| compound | space group | case | theory | remark | calculated band gap [eV] | observed |
|---|---|---|---|---|---|---|
| Nb2LiNaO6 | R3 | - | PBE | - | 4.03 | - |
| Al4PbBaTe8 | P422 | - | HSE06 | - | 2.18 | - |
| CuTe2Cl | - | atomically thin sheet | HSE06+D3(BJ) | - | 1.89 | - |
| ordered Mg0.25Zn0.75O | P1 | Cm chemical order, 42% hetero-pairs | PBE0@PBE | - | 3.73 | Mg0.25Zn0.75O (alloy, P63mc): band gap 3.83 eV (film, optical absorption) |
| Co6ZnP4 | P-6m2 | - | PBEsol | - | 0.00 | - |
| Al6Se5S | - | atomically thin sheet, biaxial strain ε_∥ = +2% | LDA | - | 1.90 | - |
| InYBa2Se5 | Cmc2_1 | (001) biaxial strain, ε_∥ = +4.5%, ε_⊥ = 0 | optB88-vdW | - | 0.97 | unstrained InYBa2Se5 (Cmc21): band gap 2.31 eV (powder, diffuse reflectance) |
| AlGaInSb3 | Imm2 | (100) biaxial strain, ε_∥ = +2%, ε_⊥ = 0 | PBEsol | - | 0.00 | - |
| α-GeSe | Pnma | +2% biaxial strain in the (100) plane | HSE06@PBE | - | 1.47 | unstrained GeSe (orthorhombic, Pnma): band gap 1.16 eV |
| NbAlO4 | Cmmm | - | GW (G0W0 from PBE) | - | 3.03 | - |
| V2LiO5 | Pnma | - | PBEsol | doubtful: the gap is so narrow that the bands may be crossed or inverted | 0.04 | - |
| Al5C3N | P6_3/mmc | uniaxially strained by +1% along [0001] | PBE0@PBE | - | 3.03 | unstrained Al5C3N (alloy, P63/mmc): band gap 2.2 eV |
| NbCo3Li2O8 | R-3m | uniaxially strained by -3% along [1-100] | r2SCANh | - | 2.78 | - |
| Cu2Ni | Fm-3m | - | HSE03 | - | 0.00 | - |
| ordered Sn0.25Ge0.75 | R3m | +4.5% shear deformation between [0001] and [1-100] | LDA | - | 0.00 | - |
| GeSiN2O | Cm | - | HSE06@PBE | - | 4.79 | - |